Computed values

| Compound | Space group | Case | Theory | Bulk modulus B_0 [GPa] | measured |
|---|---|---|---|---|---|
| ordered Sc0.5In0.5N | R-3m, No. 166 | - | GGA-PBE | 176 | - |
| ordered Sc0.75Al0.25N | P4/mmm, No. 123 | - | SevenNet-0 (machine-learned potential) | 218 | - |
| TiSiC2 | P63mc, No. 186 | - | GGA-PBE | 178 | - |
| ordered Ba0.5Sr0.5GeO3 | P4/mmm, No. 123 | - | SevenNet-0 (machine-learned potential) | 151 | - |
| chalcopyrite CdSnP2 | I-42d | on the lattice of CdSnAs2 | PET-OMAD-S (machine-learned potential) | 38 | - |
| ordered In0.8Ga0.2P | R3m, No. 160 | - | MACE-MPA-0 (machine-learned potential) | 68 | - |
| rock-salt LaN | - | - | r²SCAN | 138 | bulk modulus 135.5 GPa (powder, high-pressure XRD) |
| HfO2 | P42/nmc | - | PET-OMat-S (machine-learned potential) | 177 | HfO2 (PbCl2 type, Pnma): bulk modulus 340 GPa |
| rock-salt TiC | - | - | r²SCAN | 263 | bulk modulus 241 GPa (single crystal, 298 K) |
| Sr4ScNbO8 | C2/m, No. 12 | - | SevenNet-l3i5 (machine-learned potential) | 115 | - |
| MgCu2-type SrAl2 | Fd-3m | - | MACE-MPA-0 (machine-learned potential) | 47 | - |
| LuTeF | R-3m | - | SevenNet-l3i5 (machine-learned potential) | 57 | - |